Crystal & Symmetry & Case & Theory & Volume [Å³ per atom] & measured \\
\hline
AlAs$_{2}$I$_{2}$V & Cm & -4.5% uniaxial deformation along [010] & PBE+D3(BJ) & 24.9 & - \\
Tb$_{2}$FeB$_{2}$ & No. 36 & - & DFT-PBE & 16.4 & - \\
La$_{2}$Sc$_{2}$Si$_{3}$ & P-6m2 & - & DFT-PBEsol & 28.1 & - \\
Hg2Zn3S4Se & R3m & - & WC & 22.7 & - \\
Ga$_{2}$Ge$_{2}$Te$_{5}$ & P-3m1 & biaxially strained by +3% in the (0001) plane & rev-vdW-DF2 & 27.6 & - \\
AlInN$_{4}$Sc$_{2}$ & Pmmm & P = 15 GPa & DFT-PBEsol & 10.2 & - \\
Al$_{2}$B$_{2}$Cr & Imm2 & - & PET-OMat-S (machine-learned potential) & 11.6 & - \\
wurtzite TeZn & - & -1% uniaxial deformation along [0001] & DFT-PBE & 30.5 & unstrained TeZn (P63mc): volume 27.59 Å³/atom (diffraction) \\
LaLiO$_{8}$W$_{2}$ & I-4 & - & DFT-PBEsol & 13.2 & - \\
4H-CSi & P6$_{3}$mc & biaxially strained by -3% in the (0001) plane & PET-OMat-S (machine-learned potential) & 9.9 & unstrained CSi (R3m): volume 10.36 Å³/atom (diffraction) \\
HfPt$_{2}$S$_{8}$Ti & C2/m & - & DFT (r2SCAN) & 20.5 & - \\
hcp Cu & - & - & DFT (LDA) & 10.8 & Cu (Fm-3m): volume 11.81 Å³/atom (diffraction) \\
B2NAs & P-6m2 & - & DFT (LDA) & 12.8 & - \\
Ti4CN3 & C2/m & +1% biaxial strain in the (010) plane & GFN1-xTB (tight binding) & 9.5 & - \\
L12-ordered AgAu$_{3}$ & - & biaxially strained by +1.5% in the (001) plane & BLYP & 19.8 & - \\
AlB$_{7}$N$_{8}$ & Amm2 & - & PET-OMAD-S+D3(BJ) (machine-learned potential) & 9.5 & - \\
Li3Cd & Fm-3m & - & DFT (LDA) & 16.3 & - \\
HfTiSi2 & Cmmm & - & DFT (LDA) & 15.2 & - \\
fcc Ir & - & - & vdW-DF & 15.1 & volume 14.15 Å³/atom (diffraction) \\
rock-salt AsSn & - & - & PBE+D3(BJ) & 23.4 & - \\
Al$_{4}$GaInN$_{6}$ & Cm & biaxially strained by -1% in the (010) plane & DFT-PBE & 11.5 & - \\
Ga2AlP2As & P3m1 & at 6 GPa & AM05 & 20.0 & - \\
Sn3PbGe4Si4 & Cm & -1% uniaxial strain along [010] & DFT-PBEsol & 25.6 & - \\
HfNb$_{3}$O$_{8}$ & Cmmm & +1.6% uniaxial deformation along [100] & DFT-PBEsol & 12.0 & - \\
Ba$_{2}$NbO$_{6}$Ti & P4/mmm & +1% uniaxial deformation along [100] & SevenNet-0 (machine-learned potential) & 13.9 & - \\
Ba$_{2}$O$_{6}$SnZr & Fm-3m & biaxially strained by -1% in the (001) plane & rigid-ion Morse (force field) & 14.2 & - \\
La$_{2}$P$_{3}$Rb$_{3}$ & R-3m & - & revPBE & 48.0 & - \\
LiMoSe$_{2}$ & R-3m & - & PET-OMAD-S (machine-learned potential) & 17.0 & - \\
GeHfSiZr & Pmm2 & - & DFT-PBE & 18.7 & - \\
δ′-NNb & - & - & DFT-PBE & 10.7 & volume 10.55 Å³/atom (diffraction) \\
AsTe & F-43m & - & PET-OMAD-S (machine-learned potential) & 35.1 & - \\
As$_{2}$Mg$_{4}$O$_{9}$ & P-3 & P-3-ordered, unlike-pair fraction 67% & MACE-MPA-0 (machine-learned potential) & 10.2 & - \\